Simulation summary

At the DFT (PBEsol) level, an arsenic dopant on a silicon site (3-fold site) in orthorhombic PtZrSi2 (Cmcm) (1 out of 36) shows a substitutional energy of 0.88 eV.
According to hybrid DFT (HSE06), Pb substituting for In in SrLa2InN (P2/m) (1 in 6) has an electronic density of states near the Fermi level (within about 0.4 eV) of 0.302 states/eV per atom.
At the TASK level, a (001)-oriented monoclinic NbCa2N3 surface (C2/c) (10.5 Å thin film) shows a conduction band minimum below the vacuum level of 0.53 eV.
At the DFT (LDA) level, a neutral cesium monovacancy (site 1 of 3) in tetragonal KCs3S2 (P-4m2) (24-atom simulation cell) (remark: doubtful: the moment doesn't fit the electron count, so bands are partly filled on this k-mesh) shows a net spin magnetization integrated over the cell of 0.595 μ_B and a maximum local spin moment of 0.046 μ_B.
At the rVV10 level, a gallium dopant on a manganese site in tetragonal MnAg2I4 (P-42m) (1 out of 4) shows a substitutional energy of 0.37 eV.
At the DFT (r2SCAN) level, a (010)-oriented monoclinic Cu3Co surface (C2/m) (7.4 Å thin film) shows an E_surf of 1.97 J m-2.
According to hybrid DFT (HSE06), Ag substituting for Mg in KMg4Sb3 (P4/mmm) (1 in 16) (remark: doubtful) has a net spin magnetization integrated over the cell of 1 μ_B.
At the HISS level, a slab model of the (110) surface of Ag2ZrHf (thickness ~7 Å, Ti replacing the outermost Zr atoms) shows a net magnetic moment μ of 0.37 Bohr magnetons per atom.
According to PET-OMAD-S (machine-learned potential), trigonal K2SiH6 (P-3m1) (remark: without LO-TO splitting) has an ω_max(Γ) of 1746 cm^-1. As measured, K2SiH6 (Fm-3m) has a highest zone-centre phonon of 1739 cm⁻¹ (powder, Raman).
At the DFT (PBEsol) level, a (110)-oriented monoclinic PtSbAs surface (P21/c) (8.8 Å thin film) shows a work function of 4.60 eV.
According to MS-B86bl, monoclinic Y5SiSe5 (C2/m) (remark: doubtful: it includes the strain energy of another functional's geometry) has a formation energy of -1.76 eV per atom.
At the r²SCAN+rVV10 level, a (100)-oriented orthorhombic K3H2F surface (Immm) (9.7 Å thin film) shows an E_surf of 0.43 J m-2.
At the HSE06+D3 level, a free-standing 2D crystal of monoclinic InSeF (C2/m) (number of layers: 1) shows a calculated band gap of 2.91 eV.
According to SCAN, a neutral oxygen monovacancy (2-fold site) in a sheet of Mo2HfO8 (33-atom simulation cell) has a calculated widest gap in the density of states around E_F of 2.411 eV and a calculated HOMO-LUMO energy gap ΔE_HL of 1.405 eV.
At the hybrid DFT (HSE06) level, a (010)-oriented monoclinic Ga2In3PAs4 surface (Cm) (8.3 Å thin film) shows a conduction band minimum below the vacuum level of 3.68 eV.
According to hybrid DFT (HSE06), tetragonal PdTb2BaO5 (P4/mbm) has a calculated band gap of 3.98 eV.
According to DFT (PBEsol), monoclinic InAl11Sb12 (Cm) has an average volume per atom of 22.9 Å³ per atom.
At the hybrid DFT (HSE06) level, a neutral hydrogen interstitial in monoclinic Ni6CoMn (C2/m) (pure-element reservoirs, 32-atom supercell) (remark: doubtful: it includes the strain energy of another functional's geometry) shows a defect formation enthalpy ΔH_f of 0.30 eV.
At the DFT (PBEsol) level, a mercury dopant on a gallium site (next to 1 Ga and 3 Ir) in monoclinic Ga3IrSc3 (C2/m) (1 out of 18) (remark: doubtful: it relaxed to a cell whose proportions differ from the given one's by over 8%) shows an electronic density of states near the Fermi level (within about 0.4 eV) of 0.671 states/eV per atom.
At the DFT (r2SCAN) level, Cr substituting for Pt in PtCu3 (Pm-3m) (1 in 8) shows a unit-cell edge length a of 3.684 Å, a ⟨d_NN⟩ (dopant site, 12-fold coordination) of 2.602 Å and a per-atom volume change ΔV/V_0 of 0.023 %.
At the BEEF-vdW level, the (101) surface of LuAu4 (I4/m) (10.5 Å film) shows an electronic density of states near the Fermi level (within about 0.2 eV) of 0.367 states/eV per atom.
At the HSEsol level, a (100)-oriented orthorhombic AuIrLa3 surface (Cmcm) (8.3 Å thin film) shows a work function of 2.79 eV.
According to hybrid DFT (HSE06), an aluminum dopant on a sulfur site in orthorhombic InS (Pnnm) (1 out of 16) (remark: doubtful: it includes the strain energy of another functional's geometry) has a substitutional energy of 4.89 eV.
At the DFT (PBEsol) level, Y2Sc2Ge2N (I4/mmm) shows an electronic density of states near the Fermi level (within about 0.4 eV) of 0.617 states/eV per atom.